When intermetallic CoPtNi4Cu2 (space group P3m1) is calculated with GGA-PBEsol, the calculated electronic band gap is 0.00 eV. When AlBP2 (space group R3m) is calculated with PET-OMat-S (machine-learned potential), the volume is 16.2 Å3/atom. When Al3NPSb (space group Cm) (+1% uniaxial strain along [100]) is calculated with r2SCAN meta-GGA, the D(E) averaged from about 0.2 eV below to about 0.2 eV above EF is 0.138 states/eV per atom, the strain energy is 0.957 meV per atom and the σ_uniaxial (tensile > 0) is 1.594 GPa. We ran GGA-PBE on CuAu-ordered GaInP2 and found that its incompressibility is 67 GPa. We ran LAK on L21 MnFe2Ge (remark: not the ground state; doubtful: it includes the strain energy of another functional's geometry) and found that its E_f is 0.31 eV/atom. When CaTiO3 (Pnma) is measured, the volume is 11.17 Å³/atom (diffraction). When cubic perovskite calcium titanate is calculated with vdW-DF, the volume is 12.0 Å3/atom. When Ni4GePt (space group P-6m2) (on the lattice of Ni4GeSi) is calculated with GGA-PBEsol, the D(E) averaged from about 0.2 eV below to about 0.2 eV above EF is 1.135 states/eV per atom. When Pb3S2Se (space group C2/m) (under +4.5% shear between [001] and [010]) is calculated with GGA-PBE, the avg. NN distance rNN is 3.007 Å, the d_min(Se–first shell) is 3.064 Å and the first-shell Se bond distance (max.) is 3.114 Å. We ran GGA-PBEsol on Fe2Co3Pt3 (space group Fmmm) and found that its incompressibility is 233 GPa. When iron cobalt indium silicide (Fe2Co4InSi) (space group R-3m) is calculated with r2SCAN meta-GGA, the D(E) averaged from about 0.2 eV below to about 0.2 eV above EF is 0.162 states/eV per atom, the DOS spin polarization near EF is 88.47 % and the largest on-site spin moment is 2.998 μB. We ran r2SCAN meta-GGA on lanthanum yttrium aluminum oxide (LaYAl2O6) (space group R32) (-1% [0001] uniaxial strain) and found that its volume is 10.5 Å3/atom. When GeSi7C8 (space group P3m1) (+1.5% uniaxial strain along [0001], other dimensions held) is calculated with GFN1-xTB (tight binding), the calculated lowest direct bandgap is 3.183 eV. When tin zinc oxide (SnZnO2) (space group P4mm) is calculated with mBJ, the calculated electronic band gap is 2.50 eV. We ran HSE06@PBE on a sheet of Hf2ZrS4Se2 (+0.8% uniaxial strain along a shortest lattice vector) and found that its electron affinity χ is 4.65 eV. We ran WC on Cu2PbP2Cl2 (space group Fmm2) (remark: doubtful: it includes the strain energy of another functional's geometry) and found that its E_f is -0.21 eV/atom. We ran GGA-PBE on Si6CGe5 (space group P3m1) (+1.6% biaxial strain in the (0001) plane, other dimensions held) (remark: doubtful) and found that its strain energy is 5.933 meV per atom. When tungsten molybdenum selenide (WMoSe6) (space group Amm2) is calculated with vdW-DF-cx, the E_f is 0.00 eV/atom. Experiment gives unstrained SiO2 (rutile (stishovite), P42/mnm) a highest zone-centre phonon of 967 cm⁻¹ (Raman scattering). We ran Vashishta (force field) on coesite (silica) ((001) biaxial strain, ε = -3%) (remark: without LO-TO splitting) and found that its maximum zone-center phonon frequency (no LO-TO splitting) is 603 cm^-1. We ran GGA-PBE on zirconium chromium nitride (Zr3CrN4) (space group Pm-3m) and found that its D(E) averaged from about 0.2 eV below to about 0.2 eV above EF is 0.317 states/eV per atom, its DOS spin polarization near EF is 12.37 % and its largest on-site spin moment is 3.417 μB. We ran rVV10 on PbBeS2 (space group P-6m2) and found that its calculated density is 4.609 g cm⁻³, its avg. NN distance rNN is 2.368 Å, its cell parameter a is 3.618 Å, its cell parameter along the c axis is 17.82 Å and its mean bond length between the Be site and its 3 nearest neighbours is 2.089 Å. When a sheet of GeSb2Te4 is calculated with r2SCAN meta-GGA, the hole effective mass mh* harmonically averaged over directions is 0.219 m₀. When ZrTi5N4O6 (space group Cm) is calculated with r2SCAN meta-GGA, the hole effective mass mh* harmonically averaged over directions is 0.904 m₀. We ran DFT-LDA on intermetallic In2Cu (space group Fm-3m) (+0.8% [001] uniaxial strain) (remark: without LO-TO splitting) and found that its maximum zone-center phonon frequency (no LO-TO splitting) is 164 cm^-1. We ran SevenNet-0+D3(BJ) (machine-learned potential) on Ga4Se3S (space group P3m1) (-1% biaxial strain in the (0001) plane) and found that its strain energy is 1.471 meV per atom and its average in-plane normal stress (+ tensile, − compressive) is -1.017 GPa.